{"compound": "KAuSe2", "space_group": "P4/mbm", "system": "-1% biaxial strain in the (100) plane", "method": "PET-MAD-S 1.6 (machine-learned potential)", "average volume per atom [Å³/atom]": 27.6, "experiment": "unstrained KAuSe2 (P4/mbm): volume = 27.16 Å³/atom (diffraction)"}
{"compound": "CoNi5", "space_group": "P4/mmm", "system": "+0.8% uniaxial strain along [110]", "method": "HSE03", "remark": "doubtful: the cell isn't fully relaxed", "DOS within ~0.2 eV of EF [states/eV per atom]": 0.412, "spin polarization near EF [%]": -48.02, "largest atomic spin magnetic moment [Bohr magnetons]": 2.227, "ΔE vs. the undeformed cell [meV per atom]": 2.298, "uniaxial tensile stress (negative in compression) [GPa]": -0.651}
{"compound": "GaAlN2", "space_group": "R-3m", "system": "at 16 GPa", "method": "LDA", "calculated min. direct gap [eV]": 3.186}
{"compound": "AlB2N3", "space_group": "Imm2", "system": "+2% biaxial strain in the (010) plane", "method": "PBEsol", "ΔE vs. the undeformed cell [meV per atom]": 11.63, "half-trace of the in-plane stress tensor (compression negative) [GPa]": 12.63}